Q: What does r2SCAN give for TaNb₂Rh₃ in P4/mmm?
A: The density of states within about 0.4 eV of the Fermi level is 0.775 states/eV per atom.

Task: estimate the r2SCAN result for Ag at the Mo position (Ag_{Mo}) in TiTa₂Mo₆ in P3̄1m (substituted fraction x = 1/18).
Answer: density of states within about 0.4 eV of the Fermi level 0.718 states/eV per atom

Task: estimate the vdW-DF-C09 result for a neutral Au monovacancy (V_{Au}) (next to 6 Ag, 3 Au and 3 Sn) in Au₃Ag₄Sn₂ in C2/m (36-atom host supercell).
Answer: density of states within about 0.4 eV of the Fermi level 0.313 states/eV per atom

Q: What does r2SCAN-L give for La₂IrGe₃ in P6/mmm?
A: The density of states within about 0.4 eV of the Fermi level is 0.432 states/eV per atom.

Q: What does HSE06 give for In substituting for Ge (site 2 of 2) in Ge2Si3C3 in Pm (1 in 8)?
A: The density of states within about 0.4 eV of the Fermi level is 0.103 states/eV per atom.

Q: What does r2SCAN give for a neutral Mg monovacancy (V_{Mg}) in MgMnSi in P4/nmm (24-atom host supercell)?
A: The density of states within about 0.4 eV of the Fermi level is 0.519 states/eV per atom, the spin polarisation near the Fermi level is -14.40 %, the net spin moment of the cell is 20.15 μB and the largest spin moment on one atom is 2.775 μB.

Task: estimate the MS2 result for shandite Co₃Sn₂S₂.
Answer: density of states within about 0.4 eV of the Fermi level 0.574 states/eV per atom, spin polarisation near the Fermi level -19.74 % and largest spin moment on one atom 0.826 μB
Experimentally, it has an ordered moment of 0.3 μB (rhombohedral shandite, for Co, earlier transport measurements as cited).

Task: estimate the r2SCAN+SOC result for Ta substituting for Nb in Nb2O3 in C2/c (25% Ta).
Answer: density of states within about 0.4 eV of the Fermi level 0.236 states/eV per atom